Simulation summary

r2SCAN+D3(BJ) predicts that NbTe$_2$ (R3m, rhombohedral) has a density of states within about 0.2 eV of the Fermi level of 0.930 states/eV per atom and a mean Fermi velocity of 2.609 10⁵ m/s.

r2SCAN meta-GGA gives TiO$_3$ (P6$_3$/mmc, hexagonal) a density of states within about 0.2 eV of the Fermi level of 0.150 states/eV per atom.

SCAN predicts that CdAc2O4 (I4/mmm) (on the lattice of MgAc2O4) has a density of states within about 0.2 eV of the Fermi level of 0.058 states/eV per atom.

r2SCAN+D3(BJ)-ATM gives Ti$_3$PtZn$_2$ (P-3m1, trigonal) a density of states within about 0.2 eV of the Fermi level of 1.039 states/eV per atom.

r2SCAN meta-GGA predicts that HfPdGa (P-6m2, hexagonal) has a density of states within about 0.2 eV of the Fermi level of 0.604 states/eV per atom and a mean Fermi velocity of 4.689 10⁵ m/s.

LDA (VWN) gives FeNi$_5$ (P-62m, hexagonal) a density of states within about 0.2 eV of the Fermi level of 1.078 states/eV per atom, a spin polarisation near the Fermi level of -68.87 % and a largest spin moment on one atom of 2.698 μB.

GFN1-xTB (tight binding) predicts that Ge$_4$PbC$_3$ (P3m1, trigonal) has a density of states within about 0.2 eV of the Fermi level of 0.146 states/eV per atom, a shear modulus (Hill average) of 42.34 GPa, a Young's modulus (Hill average) of 111.5 GPa, an elastic constant C11 of 152.1 GPa, an elastic constant C12 of 78.67 GPa and an elastic constant C13 of 52.89 GPa.

rSCAN gives fcc Cu (shear strain of +3.6% between the [001] and [110] directions) a density of states within about 0.2 eV of the Fermi level of 0.283 states/eV per atom, a mean Fermi velocity of 11.54 10⁵ m/s, an energy relative to the unstrained cell of 4.026 meV/atom and a shear stress of 3.212 GPa.

r2SCAN+SOC predicts that A15 Ta3Au (Pm-3n) (+1% biaxial strain in the (001) plane) has a density of states within about 0.2 eV of the Fermi level of 1.284 states/eV per atom, an energy relative to the unstrained cell of 4.984 meV/atom and a mean in-plane stress, positive in tension of 4.504 GPa.

HSEsol+SOC predicts that InSnSb (P6$_3$mc, hexagonal) (+2.4% axial strain in the [0001] direction) has a density of states within about 0.2 eV of the Fermi level of 0.347 states/eV per atom, an energy relative to the unstrained cell of 2.897 meV/atom and a uniaxial stress, positive in tension of 1.376 GPa.

mBEEF predicts that ZrWIr$_6$ (P4/mmm, tetragonal) (keeping the TaWIr$_6$ lattice) has a density of states within about 0.2 eV of the Fermi level of 0.338 states/eV per atom.

Experimentally, CoPt (P4/mmm) has an ordered moment of 1.7 μB (for Co, on a powder). LDA+SOC predicts that L10 CoPt (P4/mmm, tetragonal) (+1% axial strain in the [001] direction) has a density of states within about 0.2 eV of the Fermi level of 1.240 states/eV per atom, a largest spin moment on one atom of 1.734 μB and a largest orbital moment on one atom, in size of 0.090 μB.

HSE06+D3(BJ) predicts that 1T-VSe$_2$ (remark: doubtful: the cells may be in different spin or electronic states, so their differences needn't come from the stated change) has a density of states within about 0.2 eV of the Fermi level of 0.198 states/eV per atom, a spin polarisation near the Fermi level of 77.22 % and a largest spin moment on one atom of 1.282 μB.

DFT-LDA gives Zn$_4$Si (I-42m, tetragonal) (keeping the Au$_4$Si lattice) a density of states within about 0.2 eV of the Fermi level of 0.347 states/eV per atom.

HSE06 hybrid DFT predicts that Ba$_2$N (P4/nmm, tetragonal) (keeping the Ba$_2$O lattice) has a density of states within about 0.2 eV of the Fermi level of 0.416 states/eV per atom.

DFT-LDA predicts that FeIn (Pm-3m) has a density of states within about 0.2 eV of the Fermi level of 1.404 states/eV per atom, a mean Fermi velocity of 2.759 10⁵ m/s, a spin polarisation near the Fermi level of -58.27 % and a largest spin moment on one atom of 1.677 μB.

OFR2 gives CaMgZnAl (F-43m) (at 6 GPa) a density of states within about 0.2 eV of the Fermi level of 0.273 states/eV per atom and a mean Fermi velocity of 9.662 10⁵ m/s.

GGA-PBEsol predicts that ScInN (R-3m) has a density of states within about 0.2 eV of the Fermi level of 0.294 states/eV per atom, a shear modulus (Hill average) of 12.68 GPa, a Young's modulus (Hill average) of 35.42 GPa, an elastic constant C11 of 135.4 GPa, an elastic constant C12 of 113.1 GPa and an elastic constant C13 of 22.73 GPa.

rSCAN predicts that PdAl$_2$ (P-62m, hexagonal) has a density of states within about 0.2 eV of the Fermi level of 0.315 states/eV per atom.

BLYP+U predicts that Y$_2$PdAg (P4/mmm, tetragonal) has a density of states within about 0.2 eV of the Fermi level of 0.830 states/eV per atom.

GGA-PBEsol predicts that Ti$_2$CuPdAl$_2$ (C2/m, monoclinic) (keeping the Zr$_2$CuPdAl$_2$ lattice) has a density of states within about 0.2 eV of the Fermi level of 0.871 states/eV per atom, a spin polarisation near the Fermi level of -1.50 % and a largest spin moment on one atom of 0.911 μB.

r2SCAN meta-GGA predicts that LuRu$_2$RhB$_2$ (Cmmm, orthorhombic) has a density of states within about 0.2 eV of the Fermi level of 0.493 states/eV per atom, a Drude plasma energy (mean over directions) of 4.272 eV and a resistivity times mean free path, ρλ (mean over directions) of 12.86 10⁻¹⁶ Ω m².

optB86b-vdW predicts that SiWO$_5$ (Amm2, orthorhombic) has a density of states within about 0.2 eV of the Fermi level of 0.155 states/eV per atom.

HSE06 hybrid DFT gives ZnAgCu (I4mm, tetragonal) a density of states within about 0.2 eV of the Fermi level of 0.224 states/eV per atom.